When Ti2PtAl3 (space group R-3m) is calculated with GGA-PBEsol, the density of electronic states g(E) within roughly 0.2 eV on either side of the Fermi level is 0.948 states/eV per atom, the Voigt–Reuss–Hill shear modulus is 95.72 GPa, the aggregate Young's modulus Y (VRH) is 236.2 GPa, the elastic stiffness c11 is 260.1 GPa, the elastic stiffness c12 is 70.30 GPa and the elastic stiffness c13 is 92.42 GPa.
We ran TM on Al₂Mo₃Ti₃ (space group Pmm2) and found that its density of electronic states g(E) within roughly 0.2 eV on either side of the Fermi level is 1.339 states/eV per atom.
We ran GGA-PBEsol on Al₃AuLa₃Si₂ (space group P-62m) and found that its density of electronic states g(E) within roughly 0.2 eV on either side of the Fermi level is 0.478 states/eV per atom, its Voigt–Reuss–Hill shear modulus is 33.90 GPa, its aggregate Young's modulus Y (VRH) is 89.09 GPa, its elastic stiffness c11 is 97.95 GPa, its elastic stiffness c12 is 70.80 GPa and its elastic stiffness c13 is 58.29 GPa.
We ran BEEF-vdW on ordered LuTe₀.₅S₀.₅ (space group R3m) and found that its density of electronic states g(E) within roughly 0.2 eV on either side of the Fermi level is 0.184 states/eV per atom and its mean magnitude of the group velocity on the Fermi surface is 3.304 10⁵ m/s.
We ran r²SCAN+D3(BJ) on AlCuPdRh (space group F-43m) (+3% biaxial strain in the (111) plane, other dimensions held) and found that its density of electronic states g(E) within roughly 0.2 eV on either side of the Fermi level is 0.262 states/eV per atom, its mean magnitude of the group velocity on the Fermi surface is 6.649 10⁵ m/s, its strain energy per atom is 32.31 meV/atom and its ⟨σ∥⟩ (tension positive) is 12.25 GPa.
We ran DFT-LDA on Rh₂LaB₂N (space group I4/mmm) and found that its density of electronic states g(E) within roughly 0.2 eV on either side of the Fermi level is 0.173 states/eV per atom.
We ran r²SCAN on GaFeIrSc (space group F-43m) and found that its density of electronic states g(E) within roughly 0.2 eV on either side of the Fermi level is 1.508 states/eV per atom, its mean magnitude of the group velocity on the Fermi surface is 1.839 10⁵ m/s, its electron spin polarization in an energy window around EF is -72.26 % and its largest single-site spin moment (m_max) is 2.659 μB.
We ran HSE on Co₂MnGe (space group Fm-3m) (-4.5% biaxial strain in the (001) plane) and found that its density of electronic states g(E) within roughly 0.2 eV on either side of the Fermi level is 0.338 states/eV per atom, its electron spin polarization in an energy window around EF is -1.15 %, its largest single-site spin moment (m_max) is 3.559 μB, its strain energy per atom is 39.14 meV/atom and its ⟨σ∥⟩ (tension positive) is -12.90 GPa. Experimentally, unstrained Co2MnGe (Fm-3m) has an ordered moment of 3.25 μB (for Mn, XMCD).